{"formula": "Fe5Al8", "sg": "I-43m", "case": "Pd substituting for Fe (12-fold site), 1 in 10", "xc": "HSE06 hybrid DFT", "average DOS within approximately ±0.4 eV of the Fermi level [states/eV per atom]": 0.315, "DOS spin polarization near EF [%]": -15.67, "total spin moment per cell [μB]": 20.47, "maximum local spin moment [μB]": 2.959}
{"formula": "MgWRh₆", "sg": "P4/mmm", "case": "neutral tungsten-on-rhodium antisite (W_Rh) (site 1 of 2), supercell of 32 atoms", "xc": "HISS", "average DOS within approximately ±0.4 eV of the Fermi level [states/eV per atom]": 0.461}
{"formula": "6R-CaSi₂", "case": "sodium incorporated on the calcium sublattice (Na_Ca), site fraction 1/8", "xc": "optB88-vdW", "average DOS within approximately ±0.4 eV of the Fermi level [states/eV per atom]": 0.140}
{"formula": "MnB2", "sg": "P6/mmm", "measured": "ordered moment 2.6 μB (powder, for Mn, neutron diffraction)", "xc": "r2SCAN meta-GGA", "remark": "not the ground state", "average DOS within approximately ±0.4 eV of the Fermi level [states/eV per atom]": 0.405, "DOS spin polarization near EF [%]": 42.46, "maximum local spin moment [μB]": 2.892}
{"formula": "WSi", "sg": "P4/nmm", "case": "bismuth incorporated on the silicon sublattice (Bi_Si), site fraction 1/16", "xc": "GGA-PBEsol", "average DOS within approximately ±0.4 eV of the Fermi level [states/eV per atom]": 0.293}
{"formula": "RhCoZnGa", "sg": "F4̄3m", "case": "neutral gallium-on-rhodium antisite (Ga_Rh), supercell of 32 atoms", "xc": "DFT-LDA", "average DOS within approximately ±0.4 eV of the Fermi level [states/eV per atom]": 0.481}
{"formula": "Y₂Zn₆Ge₃", "sg": "P6̄2m", "xc": "vdW-DF-cx", "average DOS within approximately ±0.4 eV of the Fermi level [states/eV per atom]": 0.176}
{"formula": "Ga₆N₅Sb", "sg": "Pm", "case": "neutral missing nitrogen atom (v_N) (site 5 of 5), supercell of 24 atoms", "xc": "OFR2", "average DOS within approximately ±0.4 eV of the Fermi level [states/eV per atom]": 0.094}
{"formula": "Mo₆NiRh", "sg": "Pm3̄", "xc": "rSCAN", "average DOS within approximately ±0.4 eV of the Fermi level [states/eV per atom]": 1.121}
{"formula": "Nb₃WSeTe₇", "sg": "Cm", "case": "antimony incorporated on the niobium sublattice (Sb_Nb) (site 2 of 3), site fraction 1/9", "xc": "HSEsol", "average DOS within approximately ±0.4 eV of the Fermi level [states/eV per atom]": 0.468}
{"formula": "Ba₈Rh₃Ag", "sg": "R3̄m", "case": "neutral barium interstitial (Baᵢ), supercell of 24 atoms", "xc": "r2SCAN+SOC", "average DOS within approximately ±0.4 eV of the Fermi level [states/eV per atom]": 0.683}
{"formula": "ZrCuGeAs", "sg": "P4/nmm", "case": "zinc incorporated on the copper sublattice (Zn_Cu), site fraction 1/8", "xc": "r2SCAN+rVV10", "average DOS within approximately ±0.4 eV of the Fermi level [states/eV per atom]": 0.222}